PBE+D3(BJ) predicts that ordered Hf0.5Ti0.5AsBr (#6) has a volume of 23.6 Å3/atom.
PBEsol predicts that Ge substituting for Al in Ru2CuAl (Pmn21) (25% Ge) has a density of states within about 0.4 eV of the Fermi energy of 0.966 states/eV per atom.
PW91 gives a (001)-oriented surface of NiAl (nickel monoaluminide) (#198) (4.6 Å thick) a density of states within about 0.2 eV of the Fermi energy of 0.572 states/eV per atom.
PBE gives a (110)-oriented surface of KCl (potassium chloride) (9.0 Å thick) an ionization potential (IP) of 5.84 eV. When KCl (Fm-3m) is measured, the ionisation energy is 8.6 eV (slow-electron absorption).
r2SCAN predicts that orthorhombic strontium hafnate(001) surface (#62) (8.6 Å thick) has a calculated smallest valence-to-conduction band gap at the same k-point of 4.077 eV. Experiment gives SrHfO3 (Pnma) a band gap of 6.1 eV (film, spectroscopic ellipsometry).
HSE06+D3(BJ)-ATM predicts that Ge_Ga (next to 3 As and 1 Sb) in GaIn2SbAs2 (#156) (1 in every 6 substituted) has a calculated energy gap between occupied and unoccupied states of 0.000 eV.
HSE06@PBE gives beta-germanium nitride(0001) surface (#176) (6.2 Å thick) a calculated band gap of 2.30 eV.
PBEsol predicts that InTi2C MAX phase(11-20) surface (4.7 Å thick) has a work function of 3.84 eV.
HSE06 predicts that a (11-20)-oriented film of GeTe (germanium telluride) (t ≈ 13 Å, outermost Ge atoms replaced with Pb) has an ionization potential (IP) of 4.44 eV.
r2SCAN+D3(BJ)-ATM predicts that ordered CuAl0.5Ga0.5O2(11-20) surface (#164) (7.4 Å thick) has a calculated band gap of 1.25 eV. When bulk CuAl0.5Ga0.5O2 (alloy, R-3m) is measured, the band gap is 2.84 eV (optical absorption).
PBE+D3(BJ) gives N_O in α-tin monoxide (1 in every 16 substituted) an a-axis lattice constant of 3.826 Å, a lattice parameter c of 4.734 Å, an average distance from the dopant site to its 4 nearest neighbors of 2.180 Å and a per-atom volume change ΔV/V_0 of -1.055 %.
LDA gives NbW3Te8 (Pm) a density of states within about 0.4 eV of the Fermi energy of 0.320 states/eV per atom.
PBE gives the (11-20) surface of InAlNSb (P3m1) (3.9 Å film) (remark: doubtful: it includes the strain energy of another functional's geometry) a surface energy γ of 0.21 J m-2.
LDA gives Ru_Al in B2 cobalt aluminide (#221) (1 in every 16 substituted) a density of states within about 0.4 eV of the Fermi energy of 0.659 states/eV per atom, a spin polarisation of the electronic states near the Fermi level of 2.98 %, a total spin moment m_s of the cell of 3.481 μB and a maximum atom-resolved spin moment of 0.993 μB.
PBEsol gives O2-type lithium cobalt oxide(11-20) surface (4.2 Å thick) a surface energy γ of 2.20 J m-2.
PBEsol gives ordered Hg0.5Zn0.5Te(11-20) surface (#160) (4.4 Å thick) a surface energy γ of 0.19 J m-2.
r2SCAN+rVV10 gives neutral Li_i in ordered W0.5Mo0.5S2 (#187) (24-atom supercell, elemental reference states) (remark: doubtful: it includes the strain energy of another functional's geometry) a ΔE_f of -0.42 eV.
HSEsol predicts that CrSi2 (chromium disilicide) (#181) has a calculated maximum gap around the Fermi energy of 1.364 eV and a calculated energy gap between occupied and unoccupied states of 1.364 eV. Experimentally, it has a band gap of 0.35 eV (C40 hexagonal, indirect).
HSE06@PBE predicts that a (110)-oriented film of SrF2 (strontium fluoride) (t ≈ 8 Å, outermost Sr atoms replaced with Pb) has a calculated band gap of 5.72 eV.
LDA gives ordered Sn0.5Ge0.5Se (#36) a formation energy per atom of -0.35 eV per atom.
LDA gives Al2Ga2N3P(11-20) surface (#156) (5.0 Å thick) (remark: doubtful: it includes the strain energy of another functional's geometry) a surface energy γ of 1.36 J m-2.
PBEsol predicts that MoW2Si6 (#21) has an a-axis lattice constant of 4.573 Å, a b lattice parameter of 7.929 Å, a lattice parameter c of 6.591 Å, a volumetric mass density of 8.784 g/cm^3, a mean nearest-neighbour distance of 2.555 Å and a mean bond length at the Si site for 10-fold coordination of 2.609 Å.
SevenNet-0 (machine-learned potential) gives a (11-20)-oriented surface of LaYO3 (lanthanum yttrium oxide) (#156) (5.7 Å thick) a surface energy γ of 1.09 J m-2.
PBE gives LiCs2Cl3(110) surface (#63) (8.4 Å thick) an ionization potential (IP) of 5.28 eV.
r2SCAN gives chalcopyrite CuAlS2 (I-42d) a formation energy per atom of -0.99 eV per atom.
PBEsol gives a (11-20)-oriented surface of CuInSe2 (copper indium diselenide) (#160) (4.1 Å thick) a mean nearest-neighbour distance of 2.422 Å, a vertical distance between the film's topmost and bottommost nuclei of 2.708 Å and a minimum distance between any two atoms of 2.318 Å.
PBEsol gives neutral C_Si (site 2 of 2) in SnSi5C6 (#157) (36-atom supercell, elemental reference states) a ΔE_f of 3.20 eV.
PET-MAD-S 1.6 (machine-learned potential) predicts that Rh2ThSi2(100) surface (#139) (4.1 Å thick) has a surface energy γ of 1.87 J m-2.
r2SCAN gives IrRhO4(100) surface (#65) (9.6 Å thick) a density of states within about 0.2 eV of the Fermi energy of 0.716 states/eV per atom.
PBE gives a (110)-oriented surface of AlTaO4 (aluminum tantalate) (#12) (10.9 Å thick) a calculated band gap of 3.76 eV.
PBE gives neutral Vac_Al (site 3 of 6) in Al6InP7 (#8) (simulation box of 42 atoms) (remark: doubtful) a total spin moment m_s of the cell of 0.991 μB.
PBE gives a (11-20)-oriented surface of LiInTe2 (lithium indium telluride) (#156) (4.6 Å thick) a calculated band gap of 2.06 eV. When bulk LiInTe2 (tetragonal, I-42d) is measured, the band gap is 1.5 eV (direct).